Computed values

When MgNi [No. 123] is calculated with DFT-r2SCAN, the cell volume per atom is 13.7 A^3/atom.
We ran DFT-PBEsol on Nb6Cu3Ag [Amm2] (-2.25% biaxial strain in the (010) plane) and found that its cell volume per atom is 15.4 A^3/atom.
We ran DFT-r2SCAN on C15 NbCr2 (uniaxially strained by -2.4% along [110]) and found that its cell volume per atom is 13.7 A^3/atom. Experiment gives unstrained NbCr2 (Fd-3m) a volume of 14.13 Å³/atom (diffraction).
When Rb2HgF6 [No. 225] is calculated with DFT-HSE06, the cell volume per atom is 19.1 A^3/atom.
We ran r²SCAN+rVV10 on Ti2PdPtZn2In2 [P-4m2] and found that its cell volume per atom is 16.2 A^3/atom.
When HfTaNbC2 [No. 44] is calculated with DFT-HSE06, the cell volume per atom is 13.7 A^3/atom.
When Sr3AgPd2Zn3Ga3 [No. 8] is calculated with vdW-DF2, the cell volume per atom is 25.6 A^3/atom.
When Ag2ScPd2 [No. 12] is calculated with DFT-HSE06, the cell volume per atom is 17.0 A^3/atom.
We ran OFR2 on Nb3Au2 [No. 139] (uniaxially strained by -1.5% along [100]) and found that its cell volume per atom is 17.3 A^3/atom. Experiment gives unstrained Nb3Au2 (I4/mmm) a volume of 17.34 Å³/atom (diffraction).
When TiRuCu4 [No. 216] is calculated with r²SCAN+rVV10, the cell volume per atom is 12.4 A^3/atom.
We ran DFT (LDA) on chalcopyrite magnesium germanium phosphide and found that its cell volume per atom is 21.5 A^3/atom.
When AuCuZn4 [C2/m] is calculated with r²SCAN+D3(BJ)-ATM, the cell volume per atom is 13.9 A^3/atom.
We ran mBEEF on LaPtP [No. 194] and found that its cell volume per atom is 20.8 A^3/atom.
We ran SCAN on NaPN2 [No. 227] and found that its cell volume per atom is 12.3 A^3/atom. In the lab, NaPN2 (I-42d) shows a volume of 10.78 Å³/atom (diffraction).
We ran PET-MAD-S 1.6 (machine-learned potential) on La2Y2PSbBi2 [No. 10] and found that its cell volume per atom is 31.5 A^3/atom.
We ran DFT-PBEsol on CaNi2Si [No. 59] and found that its cell volume per atom is 16.5 A^3/atom. In the lab, CaNi2Si (P63/mmc) shows a volume of 17.16 Å³/atom (diffraction).